First-principles data

Calculations on PtTl₂IBr₅ (I4mm, No. 107) with DFT-HSE06 yield a calculated band gap of 1.60 eV. With B1WC, we obtain for AlGa₂N₂P (Imm2, No. 44) (ε_biax = +0.5% in the (100) plane) a calculated band gap of 1.01 eV. In the lab, LuTaO4 (P2/c) shows an electronic permittivity of 4.18 (M'-type fergusonite, P2/a, ceramic, 300 K, infrared reflectivity fit). With DFT-r2SCAN, we obtain for M'-type lutetium tantalate a lowest optical phonon at the zone centre (negative if imaginary) of 93.23 cm⁻¹, a mean electronic relative permittivity of 4.403 and a long-wavelength refractive index (mean over directions) of 2.098. Calculations on In3GaPSb3 (R3m) with PET-OMat-S (machine-learned potential) yield a shear modulus (Hill average) of 21.28 GPa, a Young's modulus (Hill average) of 54.42 GPa, an elastic constant C11 of 72.55 GPa, an elastic constant C12 of 26.51 GPa, an elastic constant C13 of 21.87 GPa and an elastic constant C33 of 83.56 GPa. With DFT-PBEsol, we obtain for cubic perovskite cesium cadmium chloride a shear modulus (Hill average) of 16.05 GPa, a Young's modulus (Hill average) of 41.85 GPa, an elastic constant C11 of 64.22 GPa, an elastic constant C12 of 21.18 GPa and an elastic constant C44 of 13.17 GPa. Calculations on ZnCu₄Hf (F4̄3m, No. 216) with MACE-MPA-0 (machine-learned potential) yield a shear modulus (Hill average) of 55.88 GPa, a Young's modulus (Hill average) of 147.2 GPa, an elastic constant C11 of 186.5 GPa, an elastic constant C12 of 107.8 GPa, an elastic constant C44 of 70.65 GPa and a Poisson's ratio (Hill average) of 0.317. With DFT-r2SCAN, we obtain for MgPb₃S₃Se (R3m, No. 160) a mean electron effective mass of 0.28 m_e. With DFT-HSE06, we obtain for RbTe (Pbam, No. 55) a calculated band gap of 1.63 eV. Calculations on Ag₂KCs₃P₂ (Pm, No. 6) with DFT-PBEsol (remark: doubtful) yield a mean electronic relative permittivity of 7.121 and a long-wavelength refractive index (mean over directions) of 2.668. With rev-vdW-DF2, we obtain for MoV₄Zr (F4̄3m, No. 216) (remark: without LO-TO splitting) a highest zone-center phonon frequency of 343 cm-1. With PET-OMat-S+D3(BJ) (machine-learned potential), we obtain for AcLi₂BSe₃S (Cm, No. 8) a formation energy of -1.24 eV/atom. Calculations on Cu₃AsS₄ (P4̄3m, No. 215) (ε_biax = +0.8% in the (001) plane) with DFT-PBEsol (remark: without LO-TO splitting) yield a highest zone-center phonon frequency of 328 cm-1. Calculations on BaGaPO (P3m1) with PBEsol+D3(BJ) yield a mean electron effective mass of 0.29 m_e. With GW (G0W0 from PBEsol), we obtain for Sb₂SiO₅ (Cmc2₁, No. 36) a calculated band gap of 3.91 eV. Calculations on PdNa₂H₆ (Fm3̄m, No. 225) with optB88-vdW yield a mean electron effective mass of 0.44 m_e. As measured, Ag (phase not stated) has a band gap of 0 eV (a metal, no gap). With DFT-HSE06, we obtain for silver (Ag) (R3̄m, No. 166) a calculated band gap of 0.00 eV. With DFT-HSE06, we obtain for ZnMnHg₂S₂Se₂ (Cm, No. 8) (remark: not the ground state) a largest spin moment on one atom of 4.526 μB and an energy of mixing from HgZnSSe and HgMnSSe in the Cm structure of -5.247 meV/atom. With DFT-PBEsol, we obtain for monoclinic RbCN a hole mass (harmonic mean over directions) of 2.087 m_e, a shear modulus (Hill average) of 2.15 GPa, a Young's modulus (Hill average) of 5.99 GPa, a highest zone-centre vibration of the computed cell of 2117 cm⁻¹, a Poisson's ratio (Hill average) of 0.395 and a longitudinal speed of sound in a polycrystal of 2.283 km/s. With PET-MAD-S 1.6 (machine-learned potential), we obtain for CuAgTa₂ (P4mm, No. 99) (remark: doubtful: the cell is unstable against strain in DFT) an elastic constant C11 of 173.6 GPa, an elastic constant C12 of 176.8 GPa, an elastic constant C13 of 104.3 GPa, an elastic constant C33 of 239.0 GPa and an elastic constant C44 of 68.59 GPa. Calculations on Ga₂TiMg (P4/mmm, No. 123) with MACE-MPA-0 (machine-learned potential) yield a volume of 16.4 Å³/atom. Calculations on Mg2CdZnS4 (P3m1) with DFT-r2SCAN yield a mean electron effective mass of 0.22 m_e. With DFT-r2SCAN, we obtain for Ba2AgAu (P3m1) a formation energy of -0.34 eV/atom. Calculations on CuY₂La (P4mm, No. 99) with HSE12s yield a calculated band gap of 0.00 eV. With vdW-DF2, we obtain for GaNiPdHf (F4̄3m, No. 216) a volume of 16.6 Å³/atom. With r2SCAN+SOC, we obtain for GaAg₂Ti₃ (P4/mmm, No. 123) a formation energy of -0.12 eV/atom. With MS-B86bl, we obtain for CaIn3 (Fm-3m) a volume of 27.4 Å³/atom. With DD-r2SCANH, we obtain for LaSbS₂F₂ (Pmn2₁, No. 31) a calculated band gap of 3.03 eV. With DFT-PBEsol, we obtain for ZrPtSn (F-43m) (+1.5% uniaxial strain along [001]) a lowest optical phonon at the zone centre (negative if imaginary) of 164.8 cm⁻¹. With DFT (LDA), we obtain for Zr₄Si₄SeS₃ (I4mm, No. 107) a volume of 16.6 Å³/atom. Calculations on Zn₄CdSe₂Te₃ (R3m, No. 160) (-2% [11̄00] uniaxial strain) with DFT-r2SCAN (remark: without LO-TO splitting) yield a highest zone-center phonon frequency of 225 cm-1. Calculations on AlW₂ZrC₂ (P6₃/mmc, No. 194) with DFT-PBEsol (remark: without LO-TO splitting) yield a highest zone-center phonon frequency of 684 cm-1. Calculations on AlZn₈ (I4/mmm, No. 139) with DFT-PBEsol yield a lowest optical phonon at the zone centre (negative if imaginary) of 76.54 cm⁻¹.